Simulation summary

formula, space group, system, functional, remark, result, experiment
ordered Si0.5Ge2.5P4, "Pm, #6", -, PBEsol, -, volumetric mass density 3.409 g/cm^3; average nearest-neighbour interatomic distance 2.306 Å; a-axis length 9.690 Å; b-axis lattice constant 3.740 Å; lattice parameter c 9.831 Å; lattice angle β of the conventional cell 119.1 degrees, -
InOF, Fddd, -, vdW-DF-C09, -, average volume per atom 13.0 Å³/atom, volume 12.48 Å³/atom (diffraction)
nevskite (BiSe), P-3m1, -1.6% biaxial strain in the (0001) plane, PBE+D3(BJ), -, average volume per atom 28.6 Å³/atom, unstrained BiSe (Fm-3m): volume 26.87 Å³/atom (diffraction)
CdO (cadmium oxide), -, two-dimensional structure, HSE06, "doubtful: the step to a band edge, which was taken from another method's bands, may not hold here", IP 5.27 eV, -
CsCl-type thallium iodide, -, -, PBEsol, without LO-TO splitting, highest optical phonon frequency at Γ 33 cm^-1, "zone-centre TO phonon 53 cm⁻¹ (CsCl type, infrared absorption)"
HfCSi4N8, "Pm, #6", -, r2SCAN+rVV10, -, hole effective mass mh* harmonically averaged over directions 1.231 mₑ, -
ordered Ge0.7Si0.3, "R3m, #160", +3% strain applied along the [0001] axis, Tersoff (force field), -, average volume per atom 22.2 Å³/atom, -
GaIn3Se2S2, "P3m1, #156", -, PET-MAD-S 1.6+D3(BJ) (machine-learned potential), -, average volume per atom 26.5 Å³/atom, -
LiAuCsCl3, "Ama2, #40", -, PBE, doubtful, hole effective mass mh* harmonically averaged over directions 1.077 mₑ, -
WSSe, "R3m, #160", ε_biax = +0.75% in the (0001) plane, PBE, -, calculated bandgap 0.82 eV, "WSSe (R3m): optical gap 1.84 eV (film, 1 layer, photoluminescence band centre)"
β-lithium gallate, -, ε_biax = -0.5% in the (010) plane, PBE, -, electron band mass 0.40 mₑ, -
GaInY2N4, P4/mmm, -, PET-MAD-S 1.6 (machine-learned potential), -, Voigt–Reuss–Hill shear modulus 110.7 GPa; VRH Young's modulus 270.7 GPa; stiffness matrix element C11 333.0 GPa; stiffness matrix element C12 78.05 GPa; stiffness matrix element C13 87.28 GPa; stiffness matrix element C33 294.4 GPa, -
GaMoAs, "I4mm, #107", "(110) biaxial strain, ε∥ = +1.6%, ε⊥ = 0", PET-OMAD-S (machine-learned potential), -, E(ε) − E(0) 8.997 meV per atom; average of the two in-plane principal stresses (tension taken as positive) 5.788 GPa, -
Pb2Ti2P3F3, Pmmm, -, PBEsol, -, ΔHf -1.36 eV atom⁻¹, -
VS2 (vanadium disulfide), -, two-dimensional structure, r2SCAN, -, IP 6.28 eV, -
Ni3Al, Fm-3m, -, EAM (force field), -, average volume per atom 10.6 Å³/atom, -
anatase TiO2, I41/amd, "+2% biaxial strain in the (001) plane, other dimensions held", PBEsol, -, average nearest-neighbour interatomic distance 1.969 Å; shortest Ti–neighbor distance in the first coordination shell 1.969 Å; distance from titanium to the furthest atom in its first coordination sphere 1.985 Å, -
ordered GeS0.5Te0.5, "R-3m, #166", -, PBEsol, -, volumetric mass density 5.699 g/cm^3; average nearest-neighbour interatomic distance 2.764 Å; a-axis length 3.988 Å; lattice parameter c 19.35 Å; mean distance between the germanium site and the 6 closest atoms 2.815 Å, -
CrH2 (chromium dihydride), "Fm-3m, #225", -, PBE, not the ground state; without LO-TO splitting, highest optical phonon frequency at Γ 1357 cm^-1, -
Li2SiO3 (lithium metasilicate), "Cmc2_1, #36", ε_biax = -2.4% in the (100) plane, r2SCAN, -, calculated smallest direct gap 6.612 eV, -
ordered Hf0.25Ti0.75Si2, "C222, #21", -, PBE+SOC, -, D(E) averaged from about 0.4 eV below to about 0.4 eV above EF 0.351 states/eV per atom, -
BaNa4S2Cl2, "P4/mmm, #123", -, PBE, -, average volume per atom 30.8 Å³/atom, -
ordered NbS1.25Se0.75, "P3m1, #156", ε_biax = +2% in the (0001) plane, r2SCAN+D3(BJ), -, average volume per atom 21.1 Å³/atom, -
VMoSe4, "P-6m2, #187", -, PBE, -, magnetization M 0.16 μ_B/atom, -
AlGaIn3N5, "R3m, #160", -, MACE-MPA-0+D3(BJ) (machine-learned potential), -, Voigt–Reuss–Hill shear modulus 52.43 GPa; VRH Young's modulus 138.3 GPa; stiffness matrix element C11 206.4 GPa; stiffness matrix element C12 83.63 GPa; stiffness matrix element C13 75.16 GPa; stiffness matrix element C33 271.1 GPa, -
Ge5Sn, "P3m1, #156", -, MS2, -, average volume per atom 24.7 Å³/atom, -
Ge3Si3N8, C2, -, HSE06@PBE, -, calculated bandgap 4.52 eV, -
GeSi3, P3m1, -1.6% uniaxial strain along [0001], PBE, -, a-axis length 3.912 Å; lattice parameter c 6.343 Å; volumetric mass density 3.099 g/cm^3; average nearest-neighbour interatomic distance 2.375 Å; shortest Si–neighbor distance in the first coordination shell 2.359 Å; distance from silicon to the furthest atom in its first coordination sphere 2.417 Å, -
ordered Sn0.25Si0.75, "R3m, #160", -, PBEsol, -, volumetric mass density 3.613 g/cm^3; average nearest-neighbour interatomic distance 2.410 Å; a-axis length 4.033 Å; lattice parameter c 19.87 Å; mean distance between the tin site and the 4 closest atoms 2.544 Å, -
Si3GeO8, C2, +1.12% shear strain between [010] and [001], rigid-ion Morse (force field), -, E(ε) − E(0) 0.342 meV per atom; shear stress τ 0.676 GPa, -
rutile SnO2, P42/mnm, -, r2SCAN, -, electron band mass 0.21 mₑ, electron mass 0.3 m_e (density-of-states)
AgSi2, "I4/mcm, #140", -, r2SCAN, -, D(E) averaged from about 0.2 eV below to about 0.2 eV above EF 0.406 states/eV per atom, -